Calculated properties

In experiments on unstrained Sr2CuO3 (single-chain cuprate, Immm), the band gap is 1.5 eV. Calculations on Sr2CuO3 (Immm) (-1.2% biaxial strain in the (001) plane) with HSE12 yield a calculated energy band gap of 0.00 eV.

Calculations on CaLaPt2As2 (calcium lanthanum platinum arsenide) (P-3m1) with r²SCAN yield a lowest optical phonon frequency at Γ (imaginary shown as negative) of 38.02 cm⁻¹.

Calculations on MgCdO2 (Pmmn) with GGA-PBEsol yield a calculated lowest direct band-gap energy E_dir of 1.650 eV.

Calculations on TiMnRhGe (titanium manganese rhodium germanide) (F-43m) with GGA-PBEsol yield a formation energy per atom of -0.61 eV atom⁻¹.

With Stillinger-Weber (force field), we obtain for CdHg3Se3Te (R3m) a G_VRH of 19.70 GPa, a Hill Young's modulus EH of 52.17 GPa, an elastic stiffness c11 of 77.88 GPa, an elastic stiffness c12 of 36.11 GPa, an elastic stiffness c13 of 33.79 GPa and an elastic stiffness c33 of 81.27 GPa.

With SevenNet-l3i5 (machine-learned potential), we obtain for RhNiSi2 (rhodium nickel silicide) (P4mm) (remark: doubtful: it relaxed to a cell whose proportions differ from the given one's by over 8%) a formation energy per atom of -0.57 eV atom⁻¹.

Calculations on Sc3In2GaN6 (scandium indium gallium nitride) (P3m1) (+3.38% shear strain between [1-100] and [0001]) with GGA-PBEsol yield a lowest optical phonon frequency at Γ (imaginary shown as negative) of 54.83 cm⁻¹.

Calculations on intermetallic ZrVGa (I4/mmm) with PET-OMat-S (machine-learned potential) (remark: without LO-TO splitting) yield a highest Γ-point phonon frequency of 263 cm⁻¹.